Computed values

Calculations on W3Mo5 (space group P4mm) (on the lattice of Ta3Mo5) with HSEsol+SOC yield a computed VBM–CBM gap of 0.00 eV.
Calculations on V2Ru3 (space group I4/mmm) with DFT (PBEsol) yield a volume per atom of 13.3 A^3/atom.
With DFT (r2SCAN), we obtain for AsCu3Se4 (space group P-43m) a computed VBM–CBM gap of 0.00 eV. In the lab, AsCu3Se4 (I-42m) shows a band gap of 0.88 eV (298 K).
Calculations on Br5ClCs2Ru (space group I4mm) with OFR2 yield a density of states within about 0.2 eV of the Fermi energy of 0.680 states/eV per atom, a spin polarization ratio near the Fermi energy of -99.99 % and a maximum local spin moment of 1.409 μ_B.
Calculations on Rh2AgSn (space group Fm-3m) with PET-MAD-S 1.6 (machine-learned potential) yield a formation energy of -0.24 eV per atom.
With TM, we obtain for Ni2SnSb (space group P-6m2) a volume per atom of 16.6 A^3/atom.
Calculations on O11Ta2W2 (space group R-3m) with HSE06+D3 yield a length of lattice vector a of 5.643 Å, a c lattice constant of 25.72 Å, a theoretical density of 6.359 g/cc and a ⟨dNN⟩ of 1.810 Å.
Calculations on Al5AsSb4 (space group Imm2) with DFT (PBEsol) yield an incompressibility of 57 GPa.
With HSE12s, we obtain for Ti5W (space group C2/m) a volume per atom of 16.9 A^3/atom.
Calculations on Ni3RuSi8 (space group Pm-3m) with DFT (r2SCAN) yield a computed VBM–CBM gap of 0.00 eV.
With DFT (r2SCAN), we obtain for IrSnSr (space group P4/nmm) a formation energy of -0.55 eV per atom.
Calculations on Hf2N2O (space group I4/mmm) with HSE12s yield a computed minimum direct energy gap of 3.478 eV.
Calculations on Ca2Ni2Rh (space group Immm) with AM05 yield a density of states within about 0.2 eV of the Fermi energy of 0.649 states/eV per atom.
Calculations on SnGe4 (space group R3m) (at 3 GPa) with hybrid DFT (HSE06) yield a density of states within about 0.2 eV of the Fermi energy of 0.019 states/eV per atom.
Calculations on HfRu2Ga (space group P4/mmm) with hybrid DFT (HSE06) yield a formation energy of -0.78 eV per atom.
With DFT (LDA), we obtain for AuSi2Y2Zn (space group P-6m2) a density of states within about 0.2 eV of the Fermi energy of 0.624 states/eV per atom.
With DFT (PBEsol), we obtain for B2BaGeO6 (space group R-3) (+0.75% uniaxial strain along [0001]) a volume per atom of 11.7 A^3/atom.
With r2SCAN+rVV10, we obtain for Co2CuNi3 (space group P4/mmm) a density of states within about 0.4 eV of the Fermi energy of 0.811 states/eV per atom, a spin polarization ratio near the Fermi energy of -65.94 % and a maximum local spin moment of 1.983 μ_B.
Calculations on Ag3AuSe2 (space group R32) with vdW-DF3-opt2 yield a computed minimum direct energy gap of 1.206 eV. Measurements on Ag3AuSe2 (I4132) find a band gap of 0.9 eV (powder, diffuse reflectance).
With DFT (PBEsol), we obtain for Ag2BaCd4SrZn2 (space group Amm2) an incompressibility of 50 GPa.
Calculations on F2Mn2OSr2Te2 (space group I4/mmm) (-1% uniaxial strain along [110]) with DFT (r2SCAN) yield a maximum local spin moment of 4.134 μ_B, an E_strained − E_unstrained of 0.626 meV atom⁻¹ and a uniaxial normal stress (compression negative) of -0.991 GPa.
Calculations on wurtzite AsB (space group P63mc) (+1% biaxial strain in the (10-10) plane) with DD-r2SCANH yield a computed VBM–CBM gap of 1.70 eV. When unstrained AsB (F-43m) is measured, the band gap is 1.8 eV (approximate value).
With DFT (r2SCAN), we obtain for F6InSbV (space group P3) (remark: doubtful) a mh* (harmonic average over directions) of 6.772 m0.
With SevenNet-0 (machine-learned potential), we obtain for Ag4NiPd (space group Pmmm) a volume per atom of 16.2 A^3/atom.
Calculations on 2H-NbS2 (-1.2% biaxial strain in the (0001) plane) with rVV10 (remark: without LO-TO splitting) yield a highest phonon wavenumber at q = 0 (without LO–TO splitting) of 396 cm⁻¹. In the lab, unstrained NbS2 (3-layer polytype, R3m) shows a highest zone-centre phonon of 450 cm⁻¹ (Raman spectroscopy).
Calculations on SSeTe4Zn6 (space group P3m1) with DFT (PBEsol) yield a min. optical phonon freq. at Γ (imag. as negative) of 27.01 cm⁻¹, a κl,avg (300 K) of 7.182 W m-1 K-1, a κL perpendicular to c at 300 K of 7.862 W m-1 K-1 and an orientation-averaged phonon thermal conductivity at 300 K for isotopically pure material of 7.389 W m-1 K-1.
With HSE06+D3(BJ), we obtain for ZrTi2SSe5 (space group P3m1) a min. optical phonon freq. at Γ (imag. as negative) of 32.56 cm⁻¹.
Calculations on Co5Ni (space group P4/mmm) with r2SCAN+SOC yield a magnetic moment of 1.66 μB per atom.
With hybrid DFT (HSE06), we obtain for InO (space group I4/mmm) a length of lattice vector a of 3.913 Å, a c lattice constant of 9.488 Å, a theoretical density of 5.981 g/cc, a ⟨dNN⟩ of 2.190 Å and an average distance between In and its 4 nearest neighbours of 2.190 Å.
With r2SCAN+rVV10, we obtain for P2ScTaTi2 (space group I4mm) a formation energy of -1.09 eV per atom.
With PBEsol+D3, we obtain for As4BeSi2Zn (space group I-4) a formation energy of -0.18 eV per atom.
With MS0, we obtain for Ba4InZn (space group P4/mmm) (remark: doubtful) a density of states within about 0.2 eV of the Fermi energy of 0.725 states/eV per atom.